Computed values

Compound	Space group	System	Theory	Remark	Result	expt.
Zn2Ni3O8	C2/m	-	strained cells' levels (r2SCAN, without spin-orbit coupling)	-	deformation potential constant for holes 1.9 eV	-
ScRu₂B₃ (scandium ruthenium boride)	Cmcm, orthorhombic	gap: HSE06, wavelength: 193, period: 100, width: 30, height: 150	Meep, on r2SCAN	-	193 nm extinction ratio as a wire-grid polarizer 23.9 dB; TM transmittance of the wire-grid polarizer at 193 nm 29 %	-
Sc₅Ir₂Ga₅ intermetallic	Immm, orthorhombic	-	r2SCAN	-	modulus of rigidity (G) 67 GPa; E-modulus 167 GPa	-
ThBC	P4₁22, tetragonal	-	r2SCAN	-	theoretical density 9.29 g/cc; E_hull (compound itself excluded from the hull) -24 meV per atom; E_coh 7.16 eV/atom; DOS at the Fermi level 0.33 per eV per atom	density 9.47 g/cm³ (from unit cell)
Ca₃BiN (calcium bismuth nitride)	P6₃/mmc, hexagonal	-	a photodiode's simulation (drift-diffusion, with HSE06's gap and carriers and r2SCAN+rVV10's spectrum)	-	photodiode 3 dB bandwidth 18.58 GHz; product of 3 dB bandwidth and QE 18.51 GHz; J_sat 2381.4 A/cm²; QE at 980 nm 100 %	-
stannite Ag₂CdGeSe₄	-	-	HSE06	-	theoretical bandgap energy 0.9 eV	-
Ba₅In₄Te₄S₇	Imm2, orthorhombic	-	r2SCAN+rVV10	-	compression modulus 37 GPa	-
CaTaN₂ (calcium tantalum nitride)	R3̄m, rhombohedral	-	r2SCAN	-	theoretical density 8.61 g/cc; E_hull (compound itself excluded from the hull) 16 meV per atom; E_coh 6.34 eV/atom; DOS at the Fermi level 0.31 per eV per atom	-
Li₂HgGeO₄	Pmn2₁, orthorhombic	pair: Hg Li	PET-MAD, in a cluster expansion on structures that the potential relaxed and DFT didn't	-	order–disorder temperature TOD from a cluster expansion (CE) of ML-potential energies 1750 K; anti-site defect concentration at T = 1000 K (MLIP-trained CE) 1.8 %; ordering energy from an MLIP-based cluster expansion 38 meV per atom	-
Cs2SnGe3O9	P63/m	-	r2SCAN	-	largest principal value of the r2SCAN BTE lattice thermal conductivity tensor at 300 K 2.36 W/m-K	-
Ca₃(BO₃)P	P6₃/mmc, hexagonal	-	Boltzmann equation in r2SCAN	-	off-diagonal share of κ_lat at 300 K with the r2SCAN meta-GGA 9.90 %; max/min LTC anisotropy at 300 K (DFT-r2SCAN + BTE) 1.15; lattice thermal conductivity along the least conductive direction at 300 K (BTE, r2SCAN) 3.18 W/m-K; mean relative phonon linewidth at 300 K (r2SCAN) 2.5 %; average lattice thermal conductivity at 300 K from the Boltzmann transport equation with r2SCAN 3.33 W/m-K	-
LiCu₂Ge (lithium copper germanide)	Fm3̄m, cubic	-	r2SCAN	-	total magnetic moment per atom 0.0 Bohr magnetons per atom	-
Ni₂Mo₃O₈ (nickel molybdenum oxide)	P6₃mc, hexagonal	-	r2SCAN+U, with HSE06's ε∞	-	highest zone-centre vibrational frequency including the LO shift 839 cm-1	-
Tc₂Ge (technetium germanide)	I4/mmm, tetragonal	-	r2SCAN	-	Allen-Dynes logarithmic average frequency ωln calculated with the r2SCAN functional 19.9 meV; intrinsic London penetration depth calculated with r²SCAN 44 nm; intrinsic coherence length ξ0 from r²SCAN 189 nm; relative width of the superconducting gap distribution on the Fermi surface (r2SCAN functional) 51 %; r2SCAN-calculated λ × mean-squared phonon energy 273 meV²	-
ScTi₄S₈ (scandium titanium sulfide)	R3̄m, rhombohedral	-	r2SCAN	the magnetic order is undecided	total magnetic moment per atom 0.0 Bohr magnetons per atom	-
LiGaTeS	Pna2₁, orthorhombic	temperature: 600, bands: hse06, carriers: electrons, doping: 19	strained cells' levels (r2SCAN, without spin-orbit coupling)	-	electron deformation potential 1.3 eV	-
cadmium cyanamide (112̄0)	R3̄m, rhombohedral	-	r2SCAN	-	surface formation energy 0.6 J/m^2	-
Nd₃Mg₃AgCd₂ intermetallic	P6̄2m, hexagonal	-	r2SCAN	-	enthalpy of formation -0.3 eV/atom	-
barium metaniobate	Pmma, orthorhombic	-	r2SCAN	-	V/N 14 A^3/atom	BaNb2O6 (P21/c): volume 13.86 Å³/atom (diffraction)
ScNb₂B₆ (scandium niobium boride)	P6/mmm, hexagonal	(101̄2) surface plane	r2SCAN	-	surface formation energy 2.9 J/m^2	-
VW₃ intermetallic	Fm3̄m, cubic	-	r2SCAN	-	compression modulus 291 GPa	-
LiTi₂S₄ (lithium titanium sulfide)	C2/m, monoclinic	-	r2SCAN	-	compression modulus 50 GPa	-
Li₂Cd₅O₅ (lithium cadmium oxide)	P3m1, trigonal	(011̄5) surface plane	r2SCAN	-	surface formation energy 0.8 J/m^2	-
Sr2ZnS3	Pnma	(111) surface	r2SCAN+rVV10	-	surface formation energy 0.8 J/m^2	-